EuYSi4N7 (P63mc): calculated and measured properties

Lattice constant a
- lab: 6.012 Å (powder X-ray diffraction)
- calculated, PBE+U: 6.05 Å

Lattice constant c
- lab: 9.787 Å (powder X-ray diffraction)
- calculated, PBE+U: 9.877 Å